Calculated properties

In2O3 (Cmc21), +1.5% biaxial strain in the (001) plane by r2SCAN meta-GGA -> volume per atom 19.7 Å3/atom [observed: unstrained In2O3 (R-3c): volume = 12.61 Å³/atom (diffraction)]
Cd2Cu5S7 (R3m) by DFT (PBEsol) -> volume per atom 18.8 Å3/atom
trigonal Sc<sub>2</sub>GeSe (No. 156) by r2SCAN meta-GGA -> volume per atom 21.2 Å3/atom
rhombohedral Cr<sub>3</sub>Te<sub>4</sub> (No. 148) by SevenNet-0 (machine-learned potential) -> volume per atom 24.1 Å3/atom
Mn3Sn (Pm-3n) by HSE06 hybrid DFT (remark: not the ground state) -> volume per atom 18.5 Å3/atom [observed: Mn3Sn (P63/mmc): volume = 15.77 Å³/atom (diffraction)]
trigonal Mo<sub>2</sub>HfSe<sub>2</sub>Te<sub>4</sub> (No. 156) by rVV10 -> volume per atom 26.9 Å3/atom
C4Cl3CoO4Sn (R3) by HSE06+D3 -> volume per atom 21.1 Å3/atom
orthorhombic GeMgSe<sub>2</sub> (No. 36) by DFT (PBEsol) -> volume per atom 25.2 Å3/atom
half-Heusler CoVGe by r2SCAN meta-GGA -> volume per atom 13.6 Å3/atom
cubic Mn<sub>7</sub>SrO<sub>12</sub> (No. 204), under biaxial strain of -1% in the (001) plane by SevenNet-0 (machine-learned potential) -> volume per atom 10.6 Å3/atom
orthorhombic PbSnFe (No. 46), nonmagnetic calculation by HSE06 hybrid DFT -> volume per atom 19.2 Å3/atom
orthorhombic SnTi<sub>4</sub>N<sub>2</sub> (No. 63) by PET-OMAD-S (machine-learned potential) -> volume per atom 13.0 Å3/atom
KSbSeTe (R3m) by DFT-LDA -> volume per atom 30.9 Å3/atom
tetragonal LiSbO<sub>2</sub> (No. 129) by rev-vdW-DF2 -> volume per atom 13.1 Å3/atom
rhombohedral Pb<sub>4</sub>GeS<sub>2</sub>Se<sub>3</sub> (No. 166) by r2SCAN meta-GGA -> volume per atom 26.8 Å3/atom
tetragonal AlPdMg<sub>2</sub> (No. 123), -1.2% [100] uniaxial strain by DFT (PBEsol) -> volume per atom 16.7 Å3/atom